First-principles data

[PBEsol] YAl2ScO6 in P1: static dielectric constant ε_0 = 18.0
[HSE06] W3Ru in Pm-3n (remark: doubtful: it includes the strain energy of another functional's geometry): E_form = 0.12 eV/atom
[PBEsol] YTeH in P-6m2, uniaxial [0001] strain of -1.2%: volume = 18.6 Å^3/atom
[PBEsol] half-Heusler ZrIrSb: average electron effective mass = 0.40 m0
[rev-vdW-DF2] Ta4Mo in R-3m: DOS within ~0.2 eV of E_F = 1.065 states/eV per atom
[r2SCAN] CsMgBeI5 in P1: frequency of the lowest Γ-point optical mode (negative values denote imaginary frequencies) = 24.21 cm-1
[TASK] ordered ZnSe0.5Te0.5 in P3m1: calculated min. direct gap = 1.837 eV; vs measured: ZnSe0.5Te0.5 (alloy, F-43m): band gap = 2.12 eV
[HSE06] Ag2CdGeS4 in I-42m: volume = 23.2 Å^3/atom
[HSE06] RbMgCuSe2 in Cmme (remark: doubtful): hole effective mass (harmonic mean over directions) = 1.128 m0
[PBEsol+D3(BJ)] LiBSiO4 in I-4: volume = 9.4 Å^3/atom; vs measured: volume = 9.29 Å³/atom (diffraction)
[r2SCAN+D3(BJ)] SiH3I in Pmn2_1, lattice fixed to that of SiH3Br (remark: without LO-TO splitting): top zone-centre optical mode = 2274 cm-1
[r2SCAN] VIr2Rh in P4/mmm, +2% biaxial strain in the (110) plane, other dimensions held: DOS within ~0.2 eV of E_F = 0.512 states/eV per atom, mean Fermi velocity ⟨v_F⟩ = 5.038 10⁵ m/s, total energy per atom referenced to zero strain = 25.83 meV/atom, direction-averaged in-plane stress σ_ip (positive for tension) = 14.29 GPa
[DD-r2SCANH] ordered Al0.8Ga0.2P0.8As0.2 in Imm2: calculated min. direct gap = 2.564 eV
[r2SCAN] Zn2SnPbSb4 in I-4: DOS within ~0.2 eV of E_F = 0.050 states/eV per atom
[HISS] Au3NbSe2STe in Cm: average electron effective mass = 0.33 m0
[rVV10] Pt5Se6Te4 in P3m1, +0.75% uniaxial strain along [11-20]: volume = 23.5 Å^3/atom
[WC] CaAuCu4 in F-43m: volume = 14.7 Å^3/atom
[HSE06] Ti2SiC in P6_3/mmc: volume = 12.7 Å^3/atom
[HSE06] ordered TiGe0.5Si0.5 in Amm2: DOS within ~0.4 eV of E_F = 0.305 states/eV per atom
[rVV10] LuHAt2 in P6_3/mmc (remark: without LO-TO splitting): top zone-centre optical mode = 843 cm-1
[PET-OMat-S (machine-learned potential)] chalcopyrite CuBS2: volume = 14.2 Å^3/atom
[r2SCAN] NaGaTe2 in P-3m1: E_form = -0.56 eV/atom
[PBEsol] ordered GeZr0.5Ti0.5O4 in Cmm2, lattice fixed to that of Hf2ZrTiO8: calculated E_gap = 1.44 eV
[r2SCAN] ZrV3Ru4 in P4/mmm: magnetization M = 0.34 μB/atom